DFT results

Calculations on Al<sub>3</sub>AuHf<sub>2</sub> (space group #166) with DFT (r2SCAN) yield a magnetic moment on the hafnium atom of 0.21 Bohr magnetons. With DFT (r2SCAN), we obtain for molybdenum hemicarbide (space group #58) a zz component of the Mo electric-field-gradient tensor in its principal axis system of -5.48 ×10²¹ V/m², a η of the EFG at Mo of 0.42, a magnitude of the Mo quadrupole coupling constant of 2.91 MHz, a frequency of the uppermost Mo NQR line of 0.846 MHz, a zz component of the C electric-field-gradient tensor in its principal axis system of -0.46 ×10²¹ V/m² and a η of the EFG at C of 0.14. With DFT (r2SCAN), we obtain for AlIn<sub>2</sub>F<sub>6</sub> (space group #12) an elastic shear modulus of 32.3 GPa, an elastic modulus (E) of 82.1 GPa, a Poisson ratio of 0.27, a volumetric mass density of 4.95 g cm⁻³, a bulk modulus (K) of 57.8 GPa and an elastic anisotropy (universal index) of 3.0. With r²SCAN+rVV10, we obtain for BiLaK<sub>2</sub>Te<sub>4</sub> (space group #10) a zz component of the La electric-field-gradient tensor in its principal axis system of 2.26 ×10²¹ V/m², a η of the EFG at La of 0.34, a magnitude of the La quadrupole coupling constant of 11.2 MHz, a frequency of the uppermost La NQR line of 2.38 MHz, a zz component of the Bi electric-field-gradient tensor in its principal axis system of 6.15 ×10²¹ V/m² and a η of the EFG at Bi of 0.67. Calculations on Mg4In7Sn (space group P-1) with DFT (r2SCAN) yield an average Bader volume per Mg atom of 8.9 Å³, an average Bader volume per In atom of 31.6 Å³ and an average Bader volume per Sn atom of 32.4 Å³. Calculations on BaCoOS (space group Cmcm) with hybrid DFT (HSE06) yield a calculated smallest direct gap of 3.22 eV. Experiment gives it a band gap of 1.3 eV (single crystal, 295 K, optical conductivity from reflectance). Calculations on C8H12ClCu (space group P-1) with r²SCAN+rVV10 shifted to the HSE06 gap yield a n(0) of 1.70, an electronic dielectric constant of 2.90, a refractive index at 589 nm of 1.73, a birefringence in the long-wavelength limit of 0.160, a refractive-index anisotropy at 589 nm of 0.174 and a ν<sub>d</sub> of 40. With r²SCAN+rVV10 shifted to the HSE06 gap, we obtain for FeK<sub>3</sub>As<sub>2</sub> (space group #72) a refractive index along the a axis at 589 nm of 3.34, a refractive index at 589 nm for light polarized along b of 2.99 and a refractive index n in the crystallographic c direction at λ = 589 nm of 2.88. Calculations on PdRh<sub>2</sub>Mg<sub>3</sub> (space group #65) with DFT (r2SCAN) yield a stiffness coefficient c<sub>44</sub> of 74.6 GPa, a stiffness coefficient c<sub>55</sub> of 74.5 GPa and a stiffness coefficient c<sub>66</sub> of 50.6 GPa. With r²SCAN+rVV10, we obtain for Ac<sub>4</sub>N<sub>2</sub>Te<sub>2</sub>Se (space group #12) an electron density-of-states effective mass of 1.6 m0, an effective density of states in the conduction band at 300 K of 4.9e+19 per cm³, a CB1–CB2 separation of 1.13 eV, a hole eff. mass of 0.71 m0, a hole DOS mass m<sub>dh</sub> of 1.1 m0 and a valence band effective density of states N<sub>v</sub> at 300 K of 2.8e+19 per cm³. Calculations on Ba3LaInSe6 (space group R-3c) with r²SCAN+rVV10 shifted to the HSE06 gap yield a calculated onset energy in excess of the band gap E<sub>g</sub> of 0.19 eV, a photon energy at which the direct absorption coefficient reaches 10 μm⁻¹ of 3.12 eV, a direct absorption coefficient at 589 nm of 0.00 per μm and a limiting efficiency of a 0.5-micrometre-thick solar cell based on the direct absorption spectrum of 9.4 %. Calculations on RbPbAs (space group P3m1) with r²SCAN+rVV10 yield an effective mass of electrons in the (001) plane of 0.24 m0 and an electron m* (∥ c) of 0.47 m0.